Simulation summary

In3As2Sb (P31m)
functional: r2SCAN0
calculated smallest direct gap: 0.882 eV

Ba3Ca (Cmmm)
functional: r2SCAN meta-GGA
remark: without LO-TO splitting
highest zone-center phonon: 112 cm-1

CaPtBr6 (R-3)
functional: DFT (PBEsol)
electron effective mass: 1.80 m_e

Pd3SeS5 (R3)
functional: r2SCAN+D3(BJ)
calculated band gap: 0.00 eV

WCu5Al4 (P4/mmm)
functional: DFT (PBEsol)
volume: 12.9 Å³/atom

BaTiO3 (barium titanium oxide) (Amm2), shear strain of +1.5% between the [001] and [010] directions
functional: HISS
calculated band gap: 4.38 eV
experiment: BaTiO3 (P4mm): band gap = 3.2 eV (undoped)

V2Se (P4/nmm)
functional: SCAN+rVV10
formation energy: -0.50 eV/atom

1T-NbTe2 (P-3m1)
functional: HSE06 hybrid DFT
density of states within about 0.2 eV of the Fermi level: 0.519 states/eV per atom
mean Fermi velocity: 5.648 10⁵ m/s

HfSe3 (hafnium triselenide) (P21/m), shear strain of +1.5% between the [100] and [010] directions
functional: HSE06+D3(BJ)
calculated band gap: 0.57 eV
experiment: unstrained HfSe3 (ZrSe3 type, P21/m): optical gap = 1.02 eV (diffuse reflectance spectroscopy)

SnTe3 (P4/mmm)
functional: DFT-LDA
volume: 30.3 Å³/atom

Hf4CN2 (I4/mmm)
functional: optB86b-vdW
remark: doubtful: it includes the strain energy of another functional's geometry
formation energy: -1.46 eV/atom

alpha-VIr
functional: AM05
density of states within about 0.2 eV of the Fermi level: 0.682 states/eV per atom
mean Fermi velocity: 2.784 10⁵ m/s

HgGaAlTe2Se2 (C2)
functional: PET-OMAD-S+D3(BJ) (machine-learned potential)
shear modulus (Hill average): 19.12 GPa
Young's modulus (Hill average): 49.28 GPa
highest zone-centre vibration of the computed cell: 362.4 cm⁻¹
energy of mixing from HgGaAlTe4 and HgGaAlSe4 in the I-4 structure: 7.830 meV/atom
Poisson's ratio (Hill average): 0.289
longitudinal speed of sound in a polycrystal: 3.213 km/s

LiRuBi2O6 (R3)
functional: SevenNet-l3i5 (machine-learned potential)
remark: not the ground state; without LO-TO splitting
highest zone-center phonon: 576 cm-1

pyrite-type PtSb2 (Pa-3), -2.25% biaxial strain in the (001) plane
functional: SevenNet-0 (machine-learned potential)
remark: without LO-TO splitting
highest zone-center phonon: 162 cm-1
experiment: unstrained PtSb2 (Pa-3): highest zone-centre phonon = 202 cm⁻¹ (single crystal, 295 K, far-infrared reflectivity)

TiWCu (P4/nmm), ε_biax = +3.6% in the (110) plane
functional: EAM (force field)
volume: 16.1 Å³/atom

In4AlPAs4 (Imm2), at 1.5 GPa
functional: DD-PBE0
calculated band gap: 0.79 eV

MgAl2TiO6 (R3)
functional: MACE-MPA-0 (machine-learned potential)
bulk modulus: 189 GPa

Ag3P (trisilver phosphide) (Pmmn)
functional: DFT (PBEsol)
remark: without LO-TO splitting
highest zone-center phonon: 190 cm-1

Rb2Li2PtO4 (C2/m)
functional: mBEEF
remark: doubtful: the cell isn't fully relaxed
electron effective mass: 3.49 m_e

Cd3ZnSTe3 (Amm2)
functional: r2SCAN meta-GGA
electron effective mass: 0.10 m_e

Fe2Co3Pd (P4mm), on the lattice of Fe2Co3Ni
functional: r2SCAN meta-GGA
mean distance to the nearest neighbour: 2.438 Å
mean distance from the Pd site to its 12 nearest neighbours: 2.573 Å

Rh2NiSb (I4/mmm)
functional: TASK
calculated band gap: 0.00 eV

BeO (P42/mnm)
functional: DD-r2SCANH
calculated band gap: 11.30 eV
experiment: BeO (wurtzite, P63mc): band gap = 10.5 eV (approximate value)